Computed values

compound & symmetry & system & method & remark & highest zone-center phonon frequency [cm-1] & observed \\
\hline
InN & F$\bar{4}$3m & (001) in-plane biaxial strain of -1.6% & GGA-PBE & without LO-TO splitting & 452 & InN (F-43m): highest zone-centre phonon = 457 cm⁻¹ (film, Raman scattering) \\
MgS & F-43m & +1.5% uniaxial strain along [111], other dimensions held & PBE+D3(BJ) & without LO-TO splitting & 336 & unstrained MgS (Fm-3m): highest zone-centre phonon = 240 cm⁻¹ (infrared spectroscopy) \\
SiGe & Pmma & - & GGA-PBE & without LO-TO splitting & 467 & Si0.5Ge0.5 (diamond-type random alloy, Fd-3m): highest zone-centre phonon = 490 cm⁻¹ (film, 300 K, Raman scattering) \\
C & Fd-3m & -3% uniaxial strain along [001], other dimensions held & non-SCC DFTB (tight binding) & without LO-TO splitting & 1447 & unstrained C (diamond, Fd-3m): highest zone-centre phonon = 1333 cm⁻¹ (single crystal, confocal micro-Raman) \\
W2CrTeO12 & Imm2 & - & PET-OMat-S (machine-learned potential) & without LO-TO splitting & 1002 & - \\
SnSi$_{2}$Ge$_{3}$ & P3m1 & ε_[0001] = -1%, uniaxial & SevenNet-l3i5 (machine-learned potential) & without LO-TO splitting & 334 & - \\
YLuAl₂O₆ & P-3m1, trigonal & -1.2% equibiaxial strain in (0001) & GGA-PBEsol & without LO-TO splitting & 827 & - \\
Cu3Au-type PdCu$_{3}$ & - & +2% biaxial (001) strain at constant perpendicular cell length & PET-OMat-S (machine-learned potential) & without LO-TO splitting & 214 & - \\
CaLaScO4 & I4mm & - & SevenNet-l3i5+D3(BJ) (machine-learned potential) & without LO-TO splitting & 699 & - \\
GaAs & - & in the unit cell of GaP & SevenNet-0 (machine-learned potential) & without LO-TO splitting & 256 & unstrained GaAs (F-43m): highest zone-centre phonon = 269.1 cm⁻¹ (polycrystal, 295 K, micro-Raman) \\
Sr2InPO6 & Fm-3m & - & GGA-PBEsol & without LO-TO splitting & 831 & - \\
Al$_{7}$P$_{6}$As & R3m & - & PET-MAD-S 1.6 (machine-learned potential) & without LO-TO splitting & 481 & - \\
Ag$_{2}$Nb$_{8}$O$_{21}$ & C2/m & - & SevenNet-l3i5 (machine-learned potential) & without LO-TO splitting & 880 & - \\
Li$_{2}$PbNb$_{2}$O$_{7}$ & I4/mmm & - & GGA-PBE & without LO-TO splitting & 763 & - \\
TiSn3O8 & Cmmm & - & GGA-PBEsol & without LO-TO splitting & 744 & - \\
stumpflite (PtSb) & - & - & GGA-PBE & without LO-TO splitting & 172 & - \\
W$_{2}$S$_{3}$Se & P$\bar{3}$m1 & (0001) in-plane biaxial strain of -1.2% & SevenNet-0+D3(BJ) (machine-learned potential) & without LO-TO splitting & 412 & - \\
In$_{2}$SbCl & Pmn2$_{1}$ & ε_[010] = -1%, uniaxial & GGA-PBEsol & without LO-TO splitting & 217 & - \\
CsCl-type RbBr & Pm$\bar{3}$m & +2.25% [110] uniaxial strain, lateral dimensions fixed & r²SCAN & without LO-TO splitting & 80 & RbBr (Fm-3m): highest zone-centre phonon = 88 cm⁻¹ (film, far-infrared transmission) \\
LiAgF2 & R-3m & - & GGA-PBE & doubtful; without LO-TO splitting & 458 & - \\
RuIr & P4/mmm & - & MACE-MPA-0 (machine-learned potential) & without LO-TO splitting & 139 & - \\
Ti$_{2}$PdZn & P4/mmm & +2% biaxial (001) strain at constant perpendicular cell length & MACE-MPA-0 (machine-learned potential) & without LO-TO splitting & 189 & - \\
LaScO$_{3}$ & C2/m & - & MACE-MPA-0 (machine-learned potential) & without LO-TO splitting & 559 & - \\
TiMoCSi & R3m & - & PET-OMat-S (machine-learned potential) & without LO-TO splitting & 656 & - \\